Calculated properties

Task: estimate the EAM (force field) result for α-titanium in P63/mmc.
Answer: V/N 18 Å^3/atom
Experiment gives it a volume of 17.64 Å³/atom (diffraction).

Q: What does GGA-PBE give for BaTaO3 in Pm-3m?
A: The V/N is 14 Å^3/atom.

Task: estimate the PET-OMAD-S (machine-learned potential) result for tin antimonide in P4/mmm (uniaxially strained by +0.75% along [110]).
Answer: V/N 28 Å^3/atom
When unstrained SnSb (Fm-3m) is measured, the volume is 28.79 Å³/atom (diffraction).

Q: What does GGA-PBE give for germanium telluride in F-43m?
A: The V/N is 38 Å^3/atom.
Measurements on GeTe (Fm-3m) find a volume of 26.81 Å³/atom (diffraction).

Q: What does r²SCAN give for Bi2Cd2S4IBr in Cm (+2.4% isotropic strain within the (001) plane)?
A: The V/N is 27 Å^3/atom.

Task: estimate the SevenNet-l3i5+D3(BJ) (machine-learned potential) result for rubidium aluminate in Pna21 (-1% isotropic strain within the (001) plane) (remark: doubtful).
Answer: V/N 15 Å^3/atom
When unstrained RbAlO2 (Fd-3m) is measured, the volume is 15.47 Å³/atom (diffraction).

Task: estimate the vdW-DF-cx result for MoPtSi in P-62m (at a pressure of 3 GPa).
Answer: V/N 14 Å^3/atom

Q: What does PBE+D3(BJ) give for SnSSe in P3m1?
A: The V/N is 24 Å^3/atom.

Task: estimate the GFN1-xTB (tight binding) result for diamond-cubic germanium.
Answer: V/N 24 Å^3/atom
Measurements on it find a volume of 22.64 Å³/atom (298 K, diffraction).

Task: estimate the r²SCAN result for MgZnGe4O10 in Amm2.
Answer: V/N 11 Å^3/atom

Q: What does PBE+D3 give for BiGa2N3 in Imm2?
A: The V/N is 14 Å^3/atom.

Q: What does GGA-PBEsol give for Sn3SSe2 in Fmmm?
A: The V/N is 26 Å^3/atom.

Task: estimate the GGA-PBE result for Si2GeC in P63mc.
Answer: V/N 16 Å^3/atom

Q: What does PET-MAD-S 1.6 (machine-learned potential) give for BST50 in Amm2?
A: The V/N is 12 Å^3/atom.

Q: What does rev-vdW-DF2 give for Ge2Ga2Te5 in P-3m1 (+3% isotropic strain within the (0001) plane)?
A: The V/N is 28 Å^3/atom.

Task: estimate the r²SCAN result for AlGaNP in P3m1.
Answer: V/N 15 Å^3/atom

Task: estimate the GFN1-xTB (tight binding) result for Ga4PAs3 in Pm.
Answer: V/N 24 Å^3/atom

Task: estimate the GGA-PBE result for SnSiGe2 in R3m.
Answer: V/N 26 Å^3/atom

Q: What does GFN1-xTB (tight binding) give for Ga3InO6 in Cm (-1% isotropic strain within the (010) plane)?
A: The V/N is 12 Å^3/atom.

Task: estimate the MACE-MPA-0 (machine-learned potential) result for Sn4NiAu3 in P-3m1.
Answer: V/N 22 Å^3/atom

Task: estimate the EAM (force field) result for TaCuAl10 in R-3 (remark: doubtful: it relaxed to a cell whose proportions differ from the given one's by over 8%).
Answer: V/N 16 Å^3/atom

Task: estimate the PBE+U result for CsFe2F5 in C2/c.
Answer: V/N 18 Å^3/atom

Q: What does r²SCAN give for B2 CdCa in Pm-3m?
A: The V/N is 28 Å^3/atom.

Task: estimate the revPBE result for Pb2ZrSnO6 in P4/mmm.
Answer: V/N 15 Å^3/atom